crystal & symmetry & system & functional & remark & result & experimental value \\
\hline
TiPtS$_{4}$ & P2/m & - & PBE & doubtful: it includes the strain energy of another functional's geometry & enthalpy of formation -0.90 eV/atom & - \\
Ni$_{9}$GaAl$_{2}$ & P4/mmm & +1% strain applied along the [100] axis & LDA & doubtful & DOS near E$_{F}$ (about ±0.4 eV) 0.898 states/eV per atom; spin polarization around the Fermi energy -11.94 % & - \\
HfTiSe2Te2 & - & sheet & PBEsol & doubtful & DOS near E$_{F}$ (about ±0.2 eV) 0.287 states/eV per atom & - \\
NbIrAl2 & I-4m2 & - & PBEsol & - & V/N 15.1 Å³ per atom & - \\
ordered Sn$_{0.5}$Ge$_{0.5}$OSe & Cmmm & keeping the SnGeO$_{2}$S$_{2}$ lattice & PBE & - & mean distance to the closest neighbouring atom 2.161 Å; average Se-site bond length (3 nearest neighbors) 2.436 Å & - \\
HfSeTe & - & 2D sheet & PW91 & - & calculated lowest direct bandgap 0.653 eV & - \\
Ti$_{3}$W$_{9}$Al$_{4}$ & C2 & - & EAM (force field) & - & V/N 17.1 Å³ per atom & - \\
CeYCo$_{6}$B$_{4}$ & P6/mmm & - & r²SCAN & - & enthalpy of formation -0.40 eV/atom & - \\
yttrium orthoniobate & P$\bar{4}$m2 & at a pressure of 10 GPa & r²SCAN & - & V/N 10.9 Å³ per atom & YNbO4 (C2/c) at ambient pressure: volume = 12.36 Å³/atom (diffraction) \\
Zr$_{2}$Fe$_{3}$Ga & P6$_{3}$/mmc & - & PBEsol & - & total magnetic moment per atom 0.58 μB/atom & - \\
TiSiC2 & P63mc & - & r²SCAN & doubtful: it includes the strain energy of another functional's geometry & enthalpy of formation -0.24 eV/atom & - \\
ordered Ba$_{0.5}$Sr$_{0.5}$TiO$_{3}$ & Pm & - & PBEsol & - & a 3.959 Å; lattice parameter b 3.926 Å; cell parameter along the c axis 7.899 Å; mass per unit volume 5.637 g/cm³; mean distance to the closest neighbouring atom 2.061 Å; conventional unit cell angle β 90.15 deg & - \\